We ran rVV10 on InS (space group C2/m) (remark: without LO-TO splitting) and found that its top zone-centre optical mode is 287 cm^-1. As measured, InS (Pnnm) has a highest zone-centre phonon of 317.6 cm⁻¹ (single crystal, 300 K, Raman scattering).

We ran MACE-MPA-0 (machine-learned potential) on hexagonal NbRuCu (space group #194) (remark: without LO-TO splitting) and found that its top zone-centre optical mode is 258 cm^-1.

When AuIn2 (space group P4/mmm) (on the lattice of PdIn2) is calculated with LAK, the density of states within about 0.2 eV of the Fermi energy is 0.317 states/eV per atom.

We ran HSE12+SOC on CsCl-type AuMg (+2.25% biaxial strain parallel to (001)) (remark: doubtful: the k-mesh, or the interpolation on it, may be too coarse) and found that its average volume per atom is 17.9 Å³ per atom. Experiment gives unstrained AuMg (Pm-3m) a volume of 17.48 Å³/atom (diffraction).

When Nb2SeS (space group Pmm2) is calculated with WC (remark: doubtful: it includes the strain energy of another functional's geometry), the energy relative to the composition-weighted average of NbS and NbSe in their P-6m2 forms is -9.372 meV atom⁻¹.

When orthorhombic Cu2SiO3 (space group #36) is calculated with HSE06, the calculated electronic band gap is 2.94 eV.

We ran PET-OMat-S+D3(BJ) (machine-learned potential) on orthorhombic ordered AlP0.4As0.6 (space group #44) and found that its ΔE_f is -0.47 eV atom⁻¹.

When Heusler VCo2Al is calculated with r²SCAN+rVV10, the average volume per atom is 11.6 Å³ per atom.